Calculated properties

We ran PET-OMat-S (machine-learned potential) on AuCuIn2 [P-6m2] (remark: without LO-TO splitting) and found that its highest zone-center phonon is 168 cm⁻¹. We ran BEEF-vdW on orthorhombic AuTlThSe₃ [Cmcm] and found that its electron effective mass is 0.44 electron masses. When RuCoPbO6 [P312] is calculated with r²SCAN, the density of states within about 0.2 eV of the Fermi level is 0.288 states/eV per atom, the spin polarisation near the Fermi level is 77.10 % and the largest spin moment on one atom is 1.145 μB. We ran r²SCAN on monoclinic GaNa₄Cl₅ [C2/m] (+2% equibiaxial strain in (001)) and found that its hole mass (harmonic mean over directions) is 2.397 m_e, its energy relative to the unstrained cell is 2.300 meV/atom and its mean in-plane stress, positive in tension is 0.917 GPa. We ran r2SCAN+D3(BJ) on orthorhombic SnSSe [Pbcm] and found that its energy relative to the Ima2 order with 71% unlike pairs is -4.452 meV/atom. When monoclinic C₄H₇BrINS₂ [Cc] (ε_[100] = -1.5%, uniaxial) is calculated with HSE06+D3, the volume is 14.6 Å³ per atom. When unstrained C4H7BrINS2 (Cc) is measured, the volume is 14.56 Å³/atom (293 K, diffraction). When triclinic Al₂AgCuTe₄ [P1] (+1% equibiaxial strain in (001)) is calculated with HSE06, the calculated smallest direct gap is 0.820 eV, the energy relative to the unstrained cell is 1.357 meV/atom and the mean in-plane stress, positive in tension is 1.098 GPa. When tetragonal WTa₃O₈ [I4/mmm] is calculated with PBEsol, the density of states within about 0.4 eV of the Fermi level is 1.065 states/eV per atom. We ran rev-vdW-DF2 on cubic PtCo₄Ti [F4̄3m] and found that its formation energy is -0.28 eV per atom. We ran LDA on tetragonal IrFeNb₂ [P4/mmm] and found that its density of states within about 0.2 eV of the Fermi level is 1.189 states/eV per atom, its mean Fermi velocity is 3.960 10⁵ m/s, its spin polarisation near the Fermi level is -24.34 % and its largest spin moment on one atom is 1.031 μB. We ran HSE06 on triclinic ordered InAl₀.₅Ga₀.₅Se₃ [P1] (uniaxially strained by +2.25% along [001], zero transverse strain) and found that its calculated band gap is 1.99 eV. When CO₂ phase III is calculated with PBEsol+D3, the hole mass (harmonic mean over directions) is 2.422 m_e. We ran r²SCAN on trigonal WNbCr₂N₄ [P3m1] (-0.8% equibiaxial strain in (0001)) and found that its strain normal to the (0001) plane is 0.646 %. When tetragonal In₂B₃N₅ [I4̄m2] is calculated with B3LYP, the calculated band gap is 2.11 eV. When tetragonal Sn₂OF₂ [P4₂/nmc] is calculated with r²SCAN, the formation energy is -1.98 eV per atom. When beta1-Ni₃Si is calculated with HSE06, the bulk modulus is 235 GPa. When rhombohedral Pt₃Fe₃Mn₂ [R3m] (at 6 gigapascals) is calculated with PBEsol (remark: doubtful: the run may have ended in a false, metastable or unconverged electronic or spin state), the density of states within about 0.4 eV of the Fermi level is 1.085 states/eV per atom and the largest spin moment on one atom is 3.146 μB. We ran AM05 on hexagonal SnPdSc [P6̄2m] (ε_[0001] = -1%, uniaxial) and found that its calculated band gap is 0.00 eV. When monoclinic WMoZrO₈ [Cm] (ε_[010] = +1.5%, uniaxial) is calculated with GW (G0W0 from HSE06), the calculated band gap is 5.04 eV. When SrTlO6Br [P312] (on the lattice of SrTlO6I) is calculated with r²SCAN, the shear modulus (Hill average) is 31.13 GPa, the Young's modulus (Hill average) is 80.87 GPa, the elastic constant C11 is 151.0 GPa, the elastic constant C12 is 83.09 GPa and the elastic constant C13 is 29.91 GPa. We ran r2SCAN+SOC on cubic AlAgPtRh [F4̄3m] and found that its volume is 15.1 Å³ per atom. We ran HSE06 on HgScAu [P-62m] and found that its bulk modulus is 100 GPa. We ran mBEEF on rhombohedral CrGaInScO₆ [R3] and found that its largest spin moment on one atom is 2.912 μB. When rhombohedral W₄C₃ [R3̄m] is calculated with vdW-DF-cx, the formation energy is 0.13 eV per atom.